Computed values

- Ag3SO4F (P-43m): r2SCAN lattice parameter along the a axis 4.995 Å
- TiNi₃Si₄ (Pm, monoclinic): r2SCAN lattice parameter along the a axis 5.582 Å, unit cell dimension b 2.939 Å, length of lattice vector c 6.258 Å
- Ti2NbSi6 (C222): r2SCAN lattice parameter along the a axis 4.744 Å, unit cell dimension b 8.188 Å, length of lattice vector c 6.570 Å
- Na2HOBr (P21/m): r2SCAN lattice parameter along the a axis 6.225 Å, unit cell dimension b 3.746 Å, length of lattice vector c 7.467 Å
- Pt₂GeSn (Pmmn, orthorhombic): r2SCAN lattice parameter along the a axis 3.984 Å, unit cell dimension b 5.431 Å, length of lattice vector c 6.898 Å
- germanium carbide (GeC) (P2/m, monoclinic): rVV10 lattice parameter along the a axis 5.901 Å, unit cell dimension b 3.342 Å, length of lattice vector c 6.877 Å
- cupric oxide (CuO) (P4₂/mmc, tetragonal), substitutional Br impurity at the O site, on 1 of 16 sublattice sites: r2SCAN lattice parameter along the a axis 2.943 Å, length of lattice vector c 5.215 Å, mean dopant-site bond length (CN = 4) 2.306 Å, relative change in volume per atom 5.263 %
- K2S2O5 (P21/m): HSE06 lattice parameter along the a axis 6.995 Å, unit cell dimension b 6.194 Å, length of lattice vector c 7.719 Å, mass per unit volume 2.248 g/cm³, mean nearest-neighbour (NN) spacing 1.764 Å, β (conventional cell) 100.9 deg [expt.: a = 6.921, b = 6.16, c = 7.537 Å (single crystal, 298 K, single-crystal X-ray diffraction, on the paper's own axes), density = 2.3 g/cm³ (298 K)]